Calculated properties

Task: estimate the LDA result for orthorhombic Pca2_1 Hf0.5Zr0.5O2:Al (6.25% of cation sites) with compensating vacancies on 1.56% and additional uncompensated vacancies on 3.12% of the O sites (stress-free, one quasi-random Hf15Zr15Al2O61 cell) (remark: not checked against measurements).
Answer: lattice parameter a 5.161 Å, unit-cell parameter b 4.968 Å and c-axis length 4.984 Å

Task: estimate the PBEsol result for wurtzite Al0.75Sc0.25N doped with 16.7% Ga on the cation sites ((0001) film at +3% biaxial strain, one quasi-random Al28Sc12Ga8N48 cell) (remark: not checked against measurements).
Answer: lattice parameter a 3.329 Å and c-axis length 4.874 Å

Q: What does r²SCAN+rVV10 give for vacancy-compensated Dy-doped Pca2₁ HfO2, Dy on 12.5% of cation sites and vacancies on 3.12% of O sites (stress-free, one quasi-random Hf28Dy4O62 cell) (remark: not checked against measurements)?
A: The lattice parameter a is 5.248 Å, the unit-cell parameter b is 5.059 Å and the c-axis length is 5.111 Å.

Task: estimate the r²SCAN+rVV10 result for anatase TiO2 with 1 Al for Ti and 1 interstitial Li in 16 formula units (lowest arrangement found, stress-free, space group C2, the ideal anatase cell's axes a ≤ b) (remark: not checked against measurements).
Answer: lattice parameter a 3.783 Å, b lattice parameter 3.783 Å, cell length c 9.453 Å, volume per formula unit 33.83 Å^3 and maximum absolute deviation of the lattice angles α, β, γ from 90° 0.1 deg

Q: What does LDA give for layered hexagonal AlN co-doped with 12.5 cat% Mg and 12.5 cat% Si, held flat (stress-free, one quasi-random Al36Mg6Si6N48 cell) (remark: not checked against measurements)?
A: The lattice parameter a is 3.288 Å and the c-axis length is 4.103 Å.

Task: estimate the LDA result for wurtzite Al0.75Sc0.25N doped with 12.5% Gd on the cation sites (stress-free, one quasi-random Al30Sc12Gd6N48 cell) (remark: not checked against measurements).
Answer: lattice parameter a 3.304 Å and c-axis length 4.982 Å

Q: What does RPBE give for LuPb3 [#221]?
A: The lattice parameter a is 4.937 Å.
Measurements on LuPb3 (Pm-3m) find a = 4.786 Å (powder, diffraction).

Task: estimate the PBEsol result for (Ca + Ta)-doped rutile TiO2 (8-f.u. cell, Ti sites substituted with 1 Ca and 2 Ta) (lowest arrangement found, stress-free, space group Cm, the ideal rutile cell's axes a ≤ b) (remark: not checked against measurements).
Answer: lattice parameter a 4.712 Å, b lattice parameter 4.712 Å, cell length c 3.045 Å, volume per formula unit 33.79 Å^3 and maximum absolute deviation of the lattice angles α, β, γ from 90° 1.6 deg